Calculated properties

Q: What does r²SCAN0 give for CdI2-type hafnium diselenide (-1.5% (0001) biaxial strain)?
A: The theoretical band-gap energy is 1.59 eV.
In experiments on unstrained HfSe2 (P-3m1), the band gap is 1.1 eV.

Task: estimate the r²SCAN+rVV10 result for tetragonal Ca2Mn2N in P4/mmm, no. 123 (-1% (001) biaxial strain).
Answer: theoretical band-gap energy 0.00 eV

Q: What does GW (G0W0@PBE) give for diamond cubic Si in Fd-3m (remark: doubtful: the step to a band edge, which was taken from another method's bands, may not hold here)?
A: The theoretical band-gap energy is 1.07 eV.
When Si (Fd-3m) is measured, the band gap is 1.12 eV (diamond structure).

Q: What does PBE0+D3(BJ) give for Sr2SnTiO6 in I4/m?
A: The theoretical band-gap energy is 5.47 eV.

Task: estimate the HSE06 result for monoclinic HfMoAs2O2 in C2/m, no. 12.
Answer: theoretical band-gap energy 0.00 eV

Q: What does GW (G0W0@PBEsol) give for Al2O3 in R3m?
A: The theoretical band-gap energy is 6.38 eV.
Experiment gives Al2O3 (α, corundum, R-3c) a band gap of 8.75 eV.

Task: estimate the HSE06+D3(BJ) result for monoclinic HfO2 in P21/c (+1.6% uniaxial strain along [010]).
Answer: theoretical band-gap energy 5.64 eV
Experimentally, unstrained HfO2 (monoclinic, P21/c) has a band gap of 6.0 eV (approximate).

Task: estimate the PBEsol+D3(BJ) result for cubic CeB6 (cerium hexaboride) in Pm-3m, no. 221 (under uniaxial strain of +1% in the [111] direction, other dimensions fixed).
Answer: theoretical band-gap energy 0.00 eV